Computed values

We ran PBEsol on ordered AlAs₀.₅Sb₀.₅ (P3m1) and found that its volume is 26 Å³/atom. When RuPtAuCu (Pmm2) is calculated with PET-OMat-S (machine-learned potential), the volume is 15 Å³/atom. We ran PET-OMAD-S+D3(BJ) (machine-learned potential) on ordered Cd₀.₅Zn₀.₅Te (P4̄m2) and found that its volume is 30 Å³/atom. We ran PBE on CrNbC2 (P-6m2) and found that its volume is 10 Å³/atom. We ran PW91 on Cs₂PdHgI₆ (I4/mmm) and found that its volume is 44 Å³/atom. We ran PET-MAD-S 1.6+D3(BJ) (machine-learned potential) on SrSi2 (P4332) and found that its volume is 23 Å³/atom. Experiment gives it a volume of 23.26 Å³/atom (diffraction). When strontium gallium tantalate (Sr₂GaTaO₆) (I4/m) is calculated with LDA, the volume is 12 Å³/atom. In the lab, it shows a volume of 12.27 Å³/atom (298 K, diffraction). When GaAlN2 (Pmc21) is calculated with MACE-MPA-0 (machine-learned potential), the volume is 11 Å³/atom. When Ge2BiSbTe2Se3 (Cm) is calculated with LDA, the volume is 27 Å³/atom. When Mg₂AsCl (R3m) is calculated with SevenNet-l3i5 (machine-learned potential) (remark: doubtful: it relaxed to a cell whose proportions differ from the given one's by over 8%), the volume is 26 Å³/atom. We ran MS2 on body-centered cubic elemental tin and found that its volume is 26 Å³/atom. In the lab, Sn (I41/amd) shows a volume of 27.05 Å³/atom (diffraction). When Sr₂Pb₂BiAs₂Cl₃ (Cm) is calculated with PBE, the volume is 31 Å³/atom. When Ti2GeO6 (C2) is calculated with PBE+U, the volume is 17 Å³/atom. We ran PET-OMat-S (machine-learned potential) on Ti₃MoCN (Imm2) and found that its volume is 13 Å³/atom. We ran PBEsol on chromium disilicide (CrSi₂) (P6₄22) and found that its volume is 12 Å³/atom. In the lab, CrSi2 (P6422) shows a volume of 12.02 Å³/atom (diffraction). We ran AM05 on KLaZr2O6 (I-42m) and found that its volume is 14 Å³/atom. When Co₂Ni₂Cu (Immm) is calculated with MACE-MPA-0 (machine-learned potential), the volume is 11 Å³/atom. We ran r2SCAN on Zn₂Cd₂Se₂STe (Pmm2) and found that its volume is 26 Å³/atom. When ordered Ga₀.₆Al₀.₄P (R3m) is calculated with SevenNet-l3i5 (machine-learned potential), the volume is 21 Å³/atom. We ran PBEsol on α-AgGaO2 (R-3m) and found that its volume is 12 Å³/atom. As measured, AgGaO2 (Pna21) has a volume of 13.59 Å³/atom (293 K, diffraction). When TaTiNb₂O₈ (Pmmm) is calculated with PBEsol (remark: doubtful), the volume is 11 Å³/atom. When magnesium germanium nitride (MgGeN₂) (P3m1) is calculated with PBE, the volume is 13 Å³/atom. When gamma-TiCu is calculated with EAM (force field), the volume is 15 Å³/atom. In experiments on TiCu (P4/nmm), the volume is 14.22 Å³/atom (diffraction). When MgCr₂Se₄ (Fd3̄m) is calculated with LAK, the volume is 23 Å³/atom.